First-principles data

According to HSE06 hybrid DFT, La3Ti2Ge4N11 (P4bm) has a volume of 14.8 Å³/atom. At the r²SCAN+rVV10 level, ZnIn2P4 (I-42d) shows a volume of 23.1 Å³/atom. At the r²SCAN+rVV10 level, BaZnSnAs (I4/mmm) shows a volume of 27.2 Å³/atom. At the DFT (PBEsol) level, Nb2SiS (P-6m2) shows a volume of 15.7 Å³/atom. At the r2SCAN meta-GGA level, Ac4AsS3 (R-3m) shows a volume of 29.6 Å³/atom. Experiment gives WO3 (P21/c) a volume of 13.24 Å³/atom (diffraction). According to r2SCAN meta-GGA, tungsten trioxide (P2) has a volume of 14.3 Å³/atom. At the r²SCAN+rVV10 level, Sr2Dy2CuAuTe3Se3 (P2_1/m) shows a volume of 27.1 Å³/atom. Experiment gives LiTaO3 (R3c) a volume of 10.57 Å³/atom (293 K, diffraction). According to r2SCAN meta-GGA, lithium tantalate (P2_1/c) has a volume of 11.2 Å³/atom. According to r²SCAN+U, CuNiO2 (Cmmm) has a volume of 9.3 Å³/atom. According to r2SCAN meta-GGA, BaCd17Pb (R3m) has a volume of 23.9 Å³/atom. At the r2SCAN meta-GGA level, RuOsBe2Ge2 (P4mm) shows a volume of 12.0 Å³/atom. At the r²SCAN+rVV10 level, RbSi3As3 (Pmn2_1) shows a volume of 26.1 Å³/atom.